First-principles data

At the a learned potential, at 300 K with vibrations, on a structure that the potential relaxed and DFT didn't level, Al2O3 in C2/m shows a mean atomic volume at T = 300 K from a machine-learned force field with lattice vibrations of 9.36 A^3/atom. Experiment gives Al2O3 (R-3c) a volume of 8.47 Å³/atom (diffraction).